DFT results

| Crystal | Symmetry | Method | Remark | Result | lab value |
|---|---|---|---|---|---|
| AcHO2 | P2_1/m | DFT-PBEsol | - | G_VRH 33.02 GPa; VRH Young's modulus 87.02 GPa; Poisson's ratio (Voigt–Reuss–Hill average) 0.318; speed of sound (longitudinal, polycrystalline) 4.082 km s⁻¹; aggregate shear-wave velocity V_S 2.109 km s⁻¹ | - |
| CsRb2CdF5 | Immm | SevenNet-l3i5 (machine-learned potential) | - | G_VRH 12.48 GPa; VRH Young's modulus 32.80 GPa; maximum phonon frequency at Γ (simulation cell) 384.5 1/cm; Poisson's ratio (Voigt–Reuss–Hill average) 0.314; speed of sound (longitudinal, polycrystalline) 3.283 km s⁻¹; aggregate shear-wave velocity V_S 1.710 km s⁻¹ | - |
| ZnSe | P4/nmm | r²SCAN+rVV10 | - | G_VRH 18.63 GPa; VRH Young's modulus 45.46 GPa; elastic stiffness coefficient c11 87.62 GPa; elastic stiffness coefficient c12 16.04 GPa; elastic stiffness coefficient c13 17.55 GPa; elastic stiffness coefficient c33 21.36 GPa | ZnSe (F-43m): shear modulus 29.1 GPa, Young's modulus 69 GPa |
| Rb2MnHgCl6 | Fm-3m | DFT-PBEsol | not the ground state | G_VRH 10.12 GPa; VRH Young's modulus 27.77 GPa; elastic stiffness coefficient c11 47.49 GPa; elastic stiffness coefficient c12 30.34 GPa; elastic stiffness coefficient c44 11.31 GPa; highest spin moment of any atom 4.303 μB | - |
| Mo5Cr3N8 | P3m1 | PET-OMat-S (machine-learned potential) | - | G_VRH 190.7 GPa; VRH Young's modulus 471.6 GPa; elastic stiffness coefficient c11 506.6 GPa; elastic stiffness coefficient c12 160.2 GPa; elastic stiffness coefficient c13 170.8 GPa; elastic stiffness coefficient c33 695.3 GPa | - |
| Al5InSb6 | P31m | DFT-PBEsol | - | G_VRH 26.84 GPa; VRH Young's modulus 68.68 GPa; E_mix (ref. InSb and AlSb, both P63mc) 1.025 meV atom⁻¹; Poisson's ratio (Voigt–Reuss–Hill average) 0.280; empirical Vickers hardness estimate 4.053 GPa; speed of sound (longitudinal, polycrystalline) 4.412 km s⁻¹ | - |
| AgSi2P3 | Cm | SOGGA | - | G_VRH 39.78 GPa; VRH Young's modulus 105.2 GPa; Poisson's ratio (Voigt–Reuss–Hill average) 0.322; speed of sound (longitudinal, polycrystalline) 6.340 km s⁻¹; aggregate shear-wave velocity V_S 3.250 km s⁻¹; θ_D from the mean sound velocity 407.0 K | - |
| copper aluminium ditelluride | Pm | PET-MAD-S 1.6+D3(BJ) (machine-learned potential) | - | G_VRH 12.79 GPa; VRH Young's modulus 33.58 GPa; Poisson's ratio (Voigt–Reuss–Hill average) 0.313 | - |
| PtAgHg3Cu3 | Pmmm | SevenNet-0 (machine-learned potential) | - | G_VRH 12.49 GPa; VRH Young's modulus 36.05 GPa; maximum phonon frequency at Γ (simulation cell) 150.5 1/cm; Poisson's ratio (Voigt–Reuss–Hill average) 0.444; speed of sound (longitudinal, polycrystalline) 3.032 km s⁻¹; aggregate shear-wave velocity V_S 0.966 km s⁻¹ | - |
| Fe3Ni3Pd2 | Cmmm | PET-OMat-S (machine-learned potential) | - | G_VRH 79.27 GPa; VRH Young's modulus 204.2 GPa; maximum phonon frequency at Γ (simulation cell) 261.6 1/cm; E_mix (ref. Fe3Pd5 and Fe3Ni5, both Cmmm) 27.59 meV atom⁻¹; Poisson's ratio (Voigt–Reuss–Hill average) 0.288; speed of sound (longitudinal, polycrystalline) 5.350 km s⁻¹ | - |
| CaY2O4 | Fd-3m | hybrid DFT (HSE06) | - | G_VRH 51.90 GPa; VRH Young's modulus 136.1 GPa; elastic stiffness coefficient c11 169.8 GPa; elastic stiffness coefficient c12 95.56 GPa; elastic stiffness coefficient c44 65.00 GPa; Poisson's ratio (Voigt–Reuss–Hill average) 0.311 | - |
| FeZn2 | Cmcm | SevenNet-l3i5 (machine-learned potential) | - | G_VRH 28.69 GPa; VRH Young's modulus 78.56 GPa; Poisson's ratio (Voigt–Reuss–Hill average) 0.369; speed of sound (longitudinal, polycrystalline) 4.285 km s⁻¹; aggregate shear-wave velocity V_S 1.951 km s⁻¹; θ_D from the mean sound velocity 273.6 K | - |
| CdZn2STe2 | C222 | MACE-MPA-0 (machine-learned potential) | - | G_VRH 19.16 GPa; VRH Young's modulus 51.27 GPa; Poisson's ratio (Voigt–Reuss–Hill average) 0.338 | - |
| Al3Ga2P5 | Imm2 | MACE-MPA-0 (machine-learned potential) | - | G_VRH 42.94 GPa; VRH Young's modulus 111.0 GPa; Poisson's ratio (Voigt–Reuss–Hill average) 0.293; empirical Vickers hardness estimate 6.484 GPa; speed of sound (longitudinal, polycrystalline) 6.995 km s⁻¹; aggregate shear-wave velocity V_S 3.785 km s⁻¹ | - |
| Ta3Mo3Si8 | Amm2 | MACE-MPA-0 (machine-learned potential) | - | G_VRH 135.5 GPa; VRH Young's modulus 342.3 GPa; maximum phonon frequency at Γ (simulation cell) 355.4 1/cm; E_mix (ref. Mo3Si4 and Ta3Si4, both I4/mmm) -4.493 meV atom⁻¹; Poisson's ratio (Voigt–Reuss–Hill average) 0.263; speed of sound (longitudinal, polycrystalline) 6.964 km s⁻¹ | - |
| Sr4Ir3PtSi4 | I-42m | PET-MAD-S 1.6 (machine-learned potential) | - | G_VRH 22.57 GPa; VRH Young's modulus 56.01 GPa; maximum phonon frequency at Γ (simulation cell) 405.0 1/cm; Poisson's ratio (Voigt–Reuss–Hill average) 0.241 | - |
| Mg3AuAg2 | P4/mmm | PET-OMAD-S (machine-learned potential) | - | G_VRH 29.00 GPa; VRH Young's modulus 76.73 GPa; elastic stiffness coefficient c11 87.85 GPa; elastic stiffness coefficient c12 65.60 GPa; elastic stiffness coefficient c13 64.07 GPa; elastic stiffness coefficient c33 87.62 GPa | - |
| MnFe4Ni | Amm2 | DFT (r2SCAN) | doubtful | G_VRH 83.68 GPa; VRH Young's modulus 213.2 GPa; Poisson's ratio (Voigt–Reuss–Hill average) 0.274; speed of sound (longitudinal, polycrystalline) 5.878 km s⁻¹; aggregate shear-wave velocity V_S 3.279 km s⁻¹; θ_D from the mean sound velocity 475.0 K | - |
| Y3Ag2PdSi2Ge | Amm2 | PET-OMat-S (machine-learned potential) | - | G_VRH 46.31 GPa; VRH Young's modulus 118.3 GPa; maximum phonon frequency at Γ (simulation cell) 275.9 1/cm; E_mix (ref. Y3Ag3Si2Ge and Y3Pd3Si2Ge, both P-62m) 2.334 meV atom⁻¹; Poisson's ratio (Voigt–Reuss–Hill average) 0.278; speed of sound (longitudinal, polycrystalline) 4.768 km s⁻¹ | - |
| Cr3Co | Cmcm | MEAM (force field) | - | G_VRH 74.95 GPa; VRH Young's modulus 194.5 GPa; Poisson's ratio (Voigt–Reuss–Hill average) 0.297; speed of sound (longitudinal, polycrystalline) 5.806 km s⁻¹; aggregate shear-wave velocity V_S 3.118 km s⁻¹; θ_D from the mean sound velocity 458.2 K | - |
| ZrCuAl | P-62m | PET-OMat-S (machine-learned potential) | - | G_VRH 58.49 GPa; VRH Young's modulus 150.2 GPa; elastic stiffness coefficient c11 177.8 GPa; elastic stiffness coefficient c12 65.54 GPa; elastic stiffness coefficient c13 100.6 GPa; elastic stiffness coefficient c33 157.2 GPa | - |
| Hf3Zr2Mn | Cmmm | MACE-MPA-0 (machine-learned potential) | - | G_VRH 43.60 GPa; VRH Young's modulus 115.5 GPa; Poisson's ratio (Voigt–Reuss–Hill average) 0.325; speed of sound (longitudinal, polycrystalline) 4.004 km s⁻¹; aggregate shear-wave velocity V_S 2.039 km s⁻¹; θ_D from the mean sound velocity 249.0 K | - |
| Fr4NaAg3S4 | C2/m | PET-MAD-S 1.6+D3(BJ) (machine-learned potential) | - | G_VRH 5.36 GPa; VRH Young's modulus 14.33 GPa; maximum phonon frequency at Γ (simulation cell) 311.8 1/cm; E_mix (ref. FrAgS and FrNaS, both Cmcm) -0.240 meV atom⁻¹; Poisson's ratio (Voigt–Reuss–Hill average) 0.336; speed of sound (longitudinal, polycrystalline) 1.998 km s⁻¹ | - |
| V2CuGa | P21/m | PET-OMat-S (machine-learned potential) | - | G_VRH 47.77 GPa; VRH Young's modulus 128.3 GPa; Poisson's ratio (Voigt–Reuss–Hill average) 0.343; speed of sound (longitudinal, polycrystalline) 5.256 km s⁻¹; aggregate shear-wave velocity V_S 2.570 km s⁻¹; θ_D from the mean sound velocity 361.0 K | - |